DFT results

compound  symmetry  system  expt.  method  remark  result
Cu2InGaSe4  I-42m  +2.25% uniaxial strain along [001]  -  DFT-PBE  -  mean transverse strain -0.832 %
WSSe  P3m1  -  -  PBE+D3(BJ)  doubtful  electron effective mass 0.44 electron masses
Ba2RuSnO6  Fm-3m  -  -  DFT-PBE  -  density of states within about 0.2 eV of the Fermi level 0.486 states/eV per atom; spin polarisation near the Fermi level -86.56 %; largest spin moment on one atom 1.482 μB
LaScAl2O6  P4/mmm  at 5 GPa  -  DFT-PBE  -  change in volume -2.391 %
LiPF6  R-3  -  -  DFT-PBEsol  -  electron effective mass 0.84 electron masses
PtNi  R-3m  on the lattice of PtCu  unstrained Ni0.5Pt0.5 (alloy, Fm-3m): ordered moment 0.28 μB (for Ni, magnetic diffuse neutron scattering)  WC  -  density of states within about 0.2 eV of the Fermi level 1.587 states/eV per atom; mean Fermi velocity 3.124 10⁵ m/s; spin polarisation near the Fermi level -68.01 %; largest spin moment on one atom 0.820 μB
W2Sn2S5Te3  P3m1  +1% biaxial strain in the (0001) plane  -  r2SCAN+D3(BJ)  -  strain normal to the (0001) plane -0.482 %
Ta3VC4  C2/m  -  -  DFT-PBE  -  volume 11 Å³ per atom
NaLaZr2O6  P4/mmm  -  -  DFT-PBE  -  lattice constant a 4.110 Å; lattice constant c 8.371 Å; density 5.170 g/cm³; mean distance to the nearest neighbour 2.227 Å; shortest distance from La to its first shell of neighbours 2.744 Å; longest distance from La to its first shell of neighbours 2.907 Å
Hf2S3O  P21  +2.4% biaxial strain in the (001) plane  -  DFT-PBE  -  volume 20 Å³ per atom
Ba3Hf2SnO9  Pmmm  on the lattice of Ba3Ti2SnO9  -  DFT-PBE  -  mean distance to the nearest neighbour 2.210 Å; mean distance from the Hf site to its 5 nearest neighbours 2.048 Å
ordered CdTe0.5Se0.5  Cm  -3% uniaxial strain along [010]  -  r2SCAN+D3(BJ)  -  hole mass (harmonic mean over directions) 0.241 m_e
HfPtS2Te2  -  isolated sheet, +3% uniaxial strain in its plane, at right angles to a shortest lattice vector, other dimensions held  -  DFT-PBEsol  doubtful  ionization energy 3.9 eV
Fe2Co2PdNi3  Pmm2  -  -  WC  -  density of states within about 0.2 eV of the Fermi level 0.728 states/eV per atom; spin polarisation near the Fermi level -58.99 %; largest spin moment on one atom 3.014 μB
Nb3W3Co6Ag  Cm  -  -  DFT-PBEsol  -  calculated band gap 0.0 eV
CsPbIBr2 (cesium lead iodide dibromide)  P4/mmm  -  -  r2SCAN+D3(BJ)  doubtful: it includes the strain energy of another functional's geometry  formation energy -1.6 eV per atom
GeSiN2  P3m1  -  -  MACE-MPA-0+D3(BJ) (machine-learned potential)  -  elastic constant C11 255.0 GPa; elastic constant C12 87.97 GPa; elastic constant C13 18.16 GPa; elastic constant C33 65.30 GPa; elastic constant C44 -7.09 GPa
In (indium)  Pm-3m  -  -  optB88-vdW  -  density of states at the Fermi level 0.598 states/eV per atom; elastic constant C11 71.31 GPa; elastic constant C12 11.13 GPa; elastic constant C44 -5.11 GPa
zinc-blende GaN  F-43m  on the lattice of AlN  unstrained GaN (zincblende, F-43m): band gap 3.23 eV (direct, modulated photoreflectance)  GLLB-SC  -  calculated smallest direct gap 3.747 eV
SrPbZrHfO6  Pm  -  -  DFT-PBE  -  volume 15 Å³ per atom
GeBiInTe4  -  isolated sheet, -1% biaxial strain in its plane  -  DFT-PBE  doubtful  hole mass (harmonic mean over directions) 0.303 m_e
Tl2V3BiO8  C2/m  -  -  DFT-r2SCAN  -  largest spin moment on one atom 1.790 μB
WV3O8  Cmmm  -  -  MACE-MPA-0 (machine-learned potential)  without LO-TO splitting  highest zone-center phonon 740 cm⁻¹
Rb2CdHfSe4  P-6m2  +1.5% biaxial strain in the (0001) plane, other dimensions held  -  SCAN  doubtful  density of states within about 0.2 eV of the Fermi level 0.545 states/eV per atom